Simulation summary

We ran r²SCAN on a neutral Ga vacancy (site 2 of 2) in In4Ga3AlN8 (space group P-4) (32-atom cell) and found that its calculated maximum gap around the Fermi energy is 0.435 eV and its calculated ε(lowest unoccupied) − ε(highest occupied) is 0.000 eV.
We ran DFT-LDA on an atomically thin sheet of Ge2S2TeSe and found that its lattice parameter a is 3.545 Å, its ⟨d_NN⟩ is 2.455 Å, its height difference Δz between the highest and lowest atoms is 3.273 Å, its mean separation ⟨d⟩ between selenium and its 3 closest neighbors is 2.507 Å and its mean separation ⟨d⟩ between tellurium and its 3 closest neighbors is 2.802 Å.
When SnZnSe2 (space group R3m) is calculated with DFT-LDA (remark: doubtful: the gap is so narrow that the bands may be inverted), the CBM effective mass is 0.31 m_0.
We ran GLLB-SC on an atomically thin sheet of PbCdTe2 (space group R3m) (1-layer) and found that its calculated min. direct gap is 1.825 eV.
When Hf2S (dihafnium sulfide) (space group P63/mmc) is calculated with GGA-PBE, the lattice parameter a is 3.382 Å and the lattice constant c is 11.79 Å. When it is measured, a = 3.37, c = 11.79 Å (anti-2Ha-NbS2 type).
We ran GGA-PBEsol on PdAsBr (space group P212121) (remark: doubtful: it includes the strain energy of another functional's geometry) and found that its formation energy per atom is -0.2 eV/atom.
When neutral Sn_Ge (next to 3 Si and 1 Sn) in SnSi7Ge8 (space group I-4m2) (supercell size: 32 atoms) is calculated with r²SCAN, the mean radial displacement of the defect's first coordination shell (positive outward) is 0.121 Å and the maximum host-atom displacement Δr_max is 0.125 Å.
When B2 rhodium aluminide is calculated with GGA-PBE, the cell volume per atom is 14 Å³ per atom.
We ran rSCAN on a zinc-blende SiGe(110) slab (3.9 Å thick hydrogen-passivated film) and found that its ionisation energy is 5.2 eV.
We ran r²SCAN on Ga_Ge in MgGeN2 (magnesium germanium nitride) (space group P3m1) (substitution level 1/9) and found that its net spin magnetic moment per cell is 1 Bohr magnetons and its largest single-site spin moment (m_max) is 0.271 Bohr magnetons.
We ran PBE+D3(BJ) on SO6I2 (space group C2/c) and found that its CBM effective mass is 0.86 m_0.
We ran r2SCAN+D3(BJ) on neutral V_Te in ZnHgSTe (space group P3m1) (36-atom host supercell, chemical potentials taken from the elemental phases) (remark: doubtful: it includes the strain energy of another functional's geometry) and found that its E_form is 2.0 eV.
We ran revPBE on GaInO3 (space group R3c) and found that its cell volume per atom is 12 Å³ per atom. When GaInO3 (P63/mmc) is measured, the volume is 11.42 Å³/atom (diffraction).
When a Mg2SnS3(010) slab (space group Immm) (t_film = 11.0 Å) is calculated with HSE, the calculated min. direct gap is 2.592 eV.
We ran RPBE on an AuAgAl(11-20) slab (space group R3m) (t_film = 4.4 Å) and found that its density of states within about 0.2 eV of the Fermi energy is 0.529 states/eV per atom.
When a (110) surface slab of LiZnN (lithium zinc nitride) (~10 Å thick) is calculated with GGA-PBE, the electron affinity is 3.2 eV.
When Mg12As6BiP (space group R-3m) is calculated with PET-OMAD-S (machine-learned potential), the formation energy per atom is -0.4 eV/atom.
We ran MACE-MPA-0 (machine-learned potential) on InGa3Sb4 (space group P-43m) and found that its bulk modulus is 47 GPa.
We ran DFT-LDA on a GaAl2PAs2(100) slab (space group Imm2) (t_film = 8.0 Å) and found that its calculated E_g is 1.2 eV.
When the (001) facet of HfSe2 (hafnium(IV) selenide) (space group P21/c) (t_film = 13.2 Å) is calculated with GGA-PBEsol (remark: doubtful: it includes the strain energy of another functional's geometry), the surface energy γ is 0.7 J/m^2.
When a WSiC2(11-20) slab (space group R3m) (t_film = 4.7 Å) is calculated with GGA-PBE, the vacuum work function is 4.6 eV.
When the (001) facet of Na3AsS4 (sodium tetrathioarsenate) (space group I-43m) (t_film = 17.5 Å) is calculated with HSE06@PBE, the calculated min. direct gap is 2.685 eV.
When MoAsP (space group Cm) is calculated with GGA-PBEsol, the cell volume per atom is 15 Å³ per atom.
We ran DFT-LDA on an atomically thin sheet of VCrP2Se8 (space group C2) (1-layer) and found that its density of states within about 0.2 eV of the Fermi energy is 0.519 states/eV per atom, its electron spin polarization in an energy window around E_F is 74.65 % and its largest single-site spin moment (m_max) is 3.035 Bohr magnetons.
We ran SevenNet-l3i5 (machine-learned potential) on a neutral Li vacancy in alpha-LiGaO2 (space group R-3m) (28-atom cell, from the pure elements) and found that its E_form is 4.5 eV.
When Sn substituting for B in a sheet of BN (1 in 16) is calculated with GGA-PBEsol, the net spin magnetic moment per cell is 1 Bohr magnetons and the largest single-site spin moment (m_max) is 0.281 Bohr magnetons.
When an atomically thin sheet of alpha-germanium monoselenide (2 ML) is calculated with GGA-PBEsol, the electron affinity is 3.6 eV. As measured, GeSe (Pnma) has an electron affinity of 4.27 eV (ionisation energy less the band gap).
When a Mg5S4Te(100) slab (space group I-4m2) (t_film = 8.3 Å) is calculated with DFT-LDA (remark: doubtful: it includes the strain energy of another functional's geometry), the surface energy γ is 0.6 J/m^2.
We ran GGA-PBE on a Ga3PAs2(11-20) slab (space group P3m1) (t_film = 7.9 Å) and found that its surface energy γ is 0.6 J/m^2.
When Zr_Sc (site 1 of 2) in LuSc3N4 (space group R-3m) (substitution level 1/12) is calculated with GGA-PBEsol, the lattice parameter a is 3.205 Å, the lattice constant c is 31.42 Å, the mean dopant-site bond length (CN = 6) is 2.238 Å and the relative change in volume per atom is 0.175 %.
When a W2MoSi6(001) slab (space group C222) (t_film = 19.9 Å) is calculated with GGA-PBEsol (remark: doubtful: it includes the strain energy of another functional's geometry), the surface energy γ is 2.2 J/m^2.
We ran rev-vdW-DF2 on a (110) surface slab of RuAl (ruthenium monoaluminide) (~12 Å thick) and found that its vacuum work function is 5.0 eV.